Calculated properties

platinum(II) sulfate [#15]
functional: r2SCAN meta-GGA
average volume per atom: 14 A^3/atom

Li6BaPd [#8]
functional: r2SCAN meta-GGA
wavenumber of the softest optical phonon: 51 cm⁻¹
ω_max(Γ) without LO-TO splitting: 394 cm⁻¹
vibrational frequency of barium moving in phase with its own copies: 63 cm⁻¹

Ta2Nb [#69]
functional: anisotropic Eliashberg theory in PBEsol
T_c obtained by solving the anisotropic Eliashberg equations: 9.9 K

Li2IrPt [#44]
functional: r2SCAN meta-GGA
total magnetic moment per atom: 0.0 μB per atom

bismuth orthosilicate [#220]
functional: r2SCAN meta-GGA
total magnetic moment per atom: 0.0 μB per atom

sodium vanadium trioxide [#161]
functional: GW (G₀W₀@r2SCAN)
calculated bandgap: 3.8 eV
measured: NaVO3 (C2/c): band gap 3.1 eV (powder, 295 K, diffuse reflectance)

CsTlO2 [#140]
functional: r2SCAN meta-GGA
volumetric mass density: 6.54 g/cm3

LaSI [R-3m]
functional: HSE06+D3
average volume per atom: 33 A^3/atom

KTi3O5N [#63]
functional: r2SCAN+rVV10
total magnetic moment per atom: 0.0 μB per atom

BaBr2Cl4 [#12]
functional: r2SCAN meta-GGA
volumetric mass density: 3.03 g/cm3
E_hull (compound itself excluded from the hull): 52 meV per atom
E_coh per atom: 2.67 eV atom⁻¹

CaAg2Te2 [P-3m1]
functional: r2SCAN+rVV10
total magnetic moment per atom: 0.0 μB per atom

K2TiNiAs2 [P-4m2]
functional: r2SCAN+rVV10
volumetric mass density: 4.06 g/cm3
E_hull (compound itself excluded from the hull): 36 meV per atom
E_coh per atom: 3.63 eV atom⁻¹

MoB2C [#166]
functional: r2SCAN meta-GGA
volumetric mass density: 5.93 g/cm3
E_hull (compound itself excluded from the hull): 732 meV per atom
E_coh per atom: 6.01 eV atom⁻¹
density of states at the Fermi level: 0.31 per eV per atom

Ra2SrI6 [P-3m1]
functional: HSE06 hybrid DFT
calculated bandgap: 4.4 eV

BaRhPd [#74]
functional: r2SCAN meta-GGA
total solar absorptance of a smooth, flat surface: 47 %
LSPR quality factor −ε′/ε″ (λ = 633 nm): 0.00
R at 633 nm: 53 %
daylight transmittance at a film thickness of 10 nm: 29 %
ΔR between polarizations at 633 nm: 6 points
mean imaginary relative permittivity ε″ due to interband transitions in the 800–2500 nm range: 25.6

ordered W0.5Mo0.5Se2 [#187]
functional: r2SCAN meta-GGA
m_e*: 0.83 m_0

LiSi [P4/mmm]
functional: r2SCAN meta-GGA
average volume per atom: 14 A^3/atom
measured: LiSi (I41/a): volume 15.70 Å³/atom (293 K, diffraction)

Pd5AgSe [#123]
functional: r2SCAN+rVV10, from the Fermi surface
average plasma frequency: 4.66 eV

HoCuSnCl6 [#146]
functional: DFT (PBEsol)
volumetric mass density: 3.84 g/cm3

HoBiThO2 [#107], temperature: 300
functional: r2SCAN meta-GGA
lattice thermal conductivity along the most conductive direction at 300 K (BTE, r2SCAN): 6.16 W/mK
lattice contribution to the thermal conductivity at 300 K (directional average, single isotope per element, r2SCAN + BTE): 5.20 W/mK
four-phonon scattering rate of heat-carrying phonons normalized to their total rate at 300 K (Boltzmann equation, r2SCAN functional): 8 %
phonon MFP at 50% of cumulative κ_L at 300 K from the Boltzmann transport equation with r2SCAN: 19.5 nm

Ca3B2N4 [#64]
functional: r2SCAN meta-GGA
volumetric mass density: 2.53 g/cm3
E_hull (compound itself excluded from the hull): -68 meV per atom
E_coh per atom: 5.56 eV atom⁻¹
measured: Ca3B2N4 (β, cubic, Im-3m): density 2.511 g/cm³ (calculated from X-ray cell)

Ac2Ni2I [P-6m2]
functional: DFT (PBEsol)
bulk resistivity at room temperature: 62 μΩ-cm

Li2Ge2O5 [Ccc2]
functional: r2SCAN meta-GGA
average volume per atom: 13 A^3/atom

RbCuH2 [#15]
functional: r2SCAN meta-GGA
formation energy from the elements: -0.2 eV atom⁻¹

LiCo2CrO4 [#65]
functional: r2SCAN+U
volumetric mass density: 5.37 g/cm3
E_hull (compound itself excluded from the hull): 8 meV per atom

LiZn2BO4 [Pmc21]
functional: r2SCAN meta-GGA
electron effective mass for density of states calculations: 0.40 m_0
m*_e along the lightest axis: 0.39 m_0
m*_e along the heaviest axis: 0.41 m_0
interband spacing to the next-higher band at the electron band edge: 2.00 eV
valence-band DOS effective mass: 2.63 m_0
lowest hole effective mass in any crystal direction: 2.10 m_0

SrCu4As2 [#166]
functional: r2SCAN meta-GGA
mean screening shift of the Cu 2p3/2 core level: 0.41 eV

merenskyite (palladium ditelluride)
functional: r2SCAN meta-GGA
total solar absorptance of a smooth, flat surface: 24 %
LSPR quality factor −ε′/ε″ (λ = 633 nm): 1.12
R at 633 nm: 79 %
daylight transmittance at a film thickness of 10 nm: 22 %

ThMoCN2 [Cc]
functional: r2SCAN meta-GGA
average volume per atom: 14 A^3/atom

CsLi4Cl5 [Pmc21]
functional: r2SCAN meta-GGA
hydrostatic piezoelectric strain constant: 5.5 pC/N
minimum principal strain per unit electric field along the polar axis: -16.9 pC/N
max. piezoelectric shear coefficient d_shear: 39.7 pC/N
maximum thickness-shear electromechanical coupling coefficient k²: 18.5 %

NaCdP [#62]
functional: r2SCAN meta-GGA
heavier-carrier mean m*: 0.62 m_0

CaCo2Ge2 [#139]
functional: DFT (PBEsol)
formation energy from the elements: -0.5 eV atom⁻¹